DFT results

When rhombohedral phosphorus (+0.5% uniaxial strain along [1-100]) is calculated with rev-vdW-DF2, the volume is 16.2 Å³ per atom. In the lab, unstrained P (Cmce) shows a volume of 19.03 Å³/atom (293 K, diffraction).
When ZnHgSeTe in P3m1 is calculated with SevenNet-l3i5 (machine-learned potential), the volume is 30.1 Å³ per atom.
When VRhTe in F4̄3m is calculated with SevenNet-l3i5 (machine-learned potential), the volume is 19.7 Å³ per atom.
We ran HSE06 hybrid DFT on K₂LiYb₃S₆ in C2/m and found that its volume is 24.5 Å³ per atom.
When Y₃Co₇Pd₂ in R3̄m is calculated with DFT (PBEsol), the volume is 14.7 Å³ per atom.
When InBSbAs in Pmm2 is calculated with r2SCAN meta-GGA, the volume is 23.1 Å³ per atom.
We ran PET-OMat-S (machine-learned potential) on AgCd₂AlSe₄ in Cm (+3% uniaxial strain along [100]) and found that its volume is 27.9 Å³ per atom.
We ran PET-OMat-S+D3(BJ) (machine-learned potential) on C₂H₉N₄O₄P in Cc (at 1 GPa) and found that its volume is 8.5 Å³ per atom. When C2H9N4O4P (Cc) at ambient pressure is measured, the volume is 9.31 Å³/atom (293 K, diffraction).
We ran r2SCAN meta-GGA on Ag₃TeO₃F₃ in R3 and found that its volume is 14.2 Å³ per atom.
When PdPt₄ in C2/m is calculated with OFR2, the volume is 15.0 Å³ per atom.
We ran DFT-LDA on IrAu₇ in Fm3̄m and found that its volume is 16.5 Å³ per atom.
When HfTi₂Fe₃Rh₃Ga₃ in Imm2 is calculated with r2SCAN meta-GGA, the volume is 13.5 Å³ per atom.
We ran HSE06 hybrid DFT on Ca₂In in P6̄2m and found that its volume is 33.5 Å³ per atom. Experimentally, Ca2In (Pnma) has a volume of 32.53 Å³/atom (diffraction).
We ran rev-vdW-DF2 on Pb₃Cd₂S₅ in R3m and found that its volume is 26.7 Å³ per atom.
When GaAl₂P₂As in P3m1 is calculated with GFN1-xTB (tight binding), the volume is 21.9 Å³ per atom.
When Co₇AgNi₂ in P3m1 is calculated with DFT (PBEsol), the volume is 11.1 Å³ per atom.
When MgCuNiIn in F-43m is calculated with rSCAN, the volume is 14.9 Å³ per atom.
When WMoSSe₂Te in P3m1 (-2% biaxial strain in the (0001) plane) is calculated with rev-vdW-DF2, the volume is 20.3 Å³ per atom.
When Ca₂PtO₄ in Cmmm is calculated with MACE-MPA-0 (machine-learned potential), the volume is 14.6 Å³ per atom.
We ran vdW-DF-cx on MgIn₂ in I4/mmm (+3% uniaxial strain along [110]) and found that its volume is 24.2 Å³ per atom.
We ran BEEF-vdW on B2 CoFe in Pm3̄m (+4.5% biaxial strain in the (110) plane) and found that its volume is 12.3 Å³ per atom. Measurements on unstrained CoFe (Pm-3m) find a volume of 11.66 Å³/atom (diffraction).
We ran r2SCAN meta-GGA on Mo2NiCo in P4/mmm (remark: doubtful) and found that its volume is 12.8 Å³ per atom.
When Ni₂Cu₇ in Immm is calculated with r2SCAN meta-GGA, the volume is 11.2 Å³ per atom.
When SrCaMgAl₇ in P4̄m2 is calculated with PET-OMat-S (machine-learned potential), the volume is 22.4 Å³ per atom.
When V2Si5C7 in R3m is calculated with PET-OMat-S (machine-learned potential), the volume is 10.8 Å³ per atom.
We ran r2SCAN meta-GGA on PbCdZn₂Se₄ in P3m1 and found that its volume is 27.7 Å³ per atom.
When Zn8AlGa in C2/m (-1.5% biaxial strain in the (001) plane) is calculated with HISS, the volume is 15.2 Å³ per atom.
When HfTi2W2N5 in R3m is calculated with SevenNet-l3i5 (machine-learned potential) (remark: doubtful: it relaxed to a cell whose proportions differ from the given one's by over 8%), the volume is 10.4 Å³ per atom.
When PtTa2Te6 in P-1 is calculated with rev-vdW-DF2 (remark: doubtful: it relaxed to a cell whose proportions differ from the given one's by over 8%), the volume is 27.1 Å³ per atom.
When Pt₃In in I4/mmm is calculated with HSE03, the volume is 16.3 Å³ per atom. As measured, Pt3In (Pm-3m) has a volume of 15.86 Å³/atom (diffraction).
We ran MACE-MPA-0 (machine-learned potential) on Hf2ZrVN4 in Pmmm (at 3 GPa) and found that its volume is 11.1 Å³ per atom.
We ran EAM (force field) on CoPtCu₅ in R3m and found that its volume is 12.0 Å³ per atom.